Simulation summary

With PBE, we obtain for ordered In0.2Ga0.8As in Imm2 an average volume per atom of 25 Å³/atom.
Calculations on ordered Cd0.625Hg0.375Te in Pm (Pm site ordering, fraction of unlike pairs = 54%) with Stillinger-Weber (force field) yield an average volume per atom of 34 Å³/atom.
Experimentally, unstrained Si2N2O (Cmc21) has a volume of 11.70 Å³/atom (diffraction). Calculations on Si2N2O in Cmc21 (+2% biaxial strain in the (001) plane) with PBEsol yield an average volume per atom of 12 Å³/atom.
Experimentally, GeHfO4 (I41/a) has a volume of 10.34 Å³/atom (diffraction). With PBE, we obtain for GeHfO4 in Cmmm an average volume per atom of 11 Å³/atom.
With PBE, we obtain for Co2Fe3 in C2/m an average volume per atom of 11 Å³/atom.
In the lab, NbN (Fm-3m) shows a volume of 10.52 Å³/atom (diffraction). With PBEsol, we obtain for NbN in Fm-3m an average volume per atom of 10 Å³/atom.
With GFN1-xTB (tight binding), we obtain for ordered Ge0.75Si0.25 in R3m (biaxially strained by +1.2% in the (11-20) plane) an average volume per atom of 24 Å³/atom.
With PBEsol, we obtain for RuOS in Pmn21 an average volume per atom of 12 Å³/atom.
With r2SCAN, we obtain for BeLa2Sb2Te in P-6m2 (at 6 GPa) an average volume per atom of 34 Å³/atom.
Calculations on Ag3CuCl2Br2 in R-3m (at 2 GPa) with PET-OMAD-S (machine-learned potential) yield an average volume per atom of 20 Å³/atom.
In the lab, Rb2S (Fm-3m) shows a volume of 37.31 Å³/atom (diffraction). Calculations on cubic rubidium sulfide with PBE yield an average volume per atom of 41 Å³/atom.
With PBE, we obtain for TaW6 in I4/mmm (biaxially strained by +0.75% in the (001) plane) an average volume per atom of 17 Å³/atom.
When ZnTe (F-43m) is measured, the volume is 28.22 Å³/atom (diffraction). Calculations on sphalerite zinc telluride with PBEsol yield an average volume per atom of 28 Å³/atom.
Calculations on ordered GaSe0.875S0.125 in Cm with PET-OMat-S+D3(BJ) (machine-learned potential) yield an average volume per atom of 24 Å³/atom.
In experiments on Cu (Fm-3m), the volume is 11.83 Å³/atom (diffraction). With EAM (force field), we obtain for copper (Cu) in Fm-3m an average volume per atom of 12 Å³/atom.
With MACE-MPA-0 (machine-learned potential), we obtain for Li3Zn in Fm-3m an average volume per atom of 17 Å³/atom.
In the lab, unstrained Ag (P63/mmc) shows a volume of 18.04 Å³/atom (diffraction). With SCC-DFTB (tight binding), we obtain for dhcp silver (uniaxial strain ε = +0.75% along [1-100]) an average volume per atom of 19 Å³/atom.
With PBEsol, we obtain for ordered Zr0.75Hf0.25O2 in Pmm2 an average volume per atom of 11 Å³/atom.
Calculations on MnIrNiSn7 in Fmm2 with PBE yield an average volume per atom of 21 Å³/atom.
In the lab, unstrained Ag2O (Pn-3m) shows a volume of 17.98 Å³/atom (diffraction). Calculations on hexagonal silver oxide (uniaxial strain ε = -2% along [11-20]) with PBE yield an average volume per atom of 15 Å³/atom.
Calculations on half-Heusler TaFeSb in F-43m (biaxially strained by +1% in the (001) plane) with WC yield an average volume per atom of 17 Å³/atom.
As measured, unstrained C (Fd-3m) has a volume of 5.67 Å³/atom (313 K, diffraction). With PBE, we obtain for carbon (C) in Fd-3m (uniaxial strain ε = -1% along [001]) an average volume per atom of 6 Å³/atom.
With PBEsol, we obtain for HfTi2VO8 in P2 (biaxially strained by -0.8% in the (010) plane) an average volume per atom of 10 Å³/atom.
With MACE-MPA-0 (machine-learned potential), we obtain for Ca4PSbO in Amm2 (Amm2 site ordering, fraction of unlike pairs = 67%) an average volume per atom of 24 Å³/atom.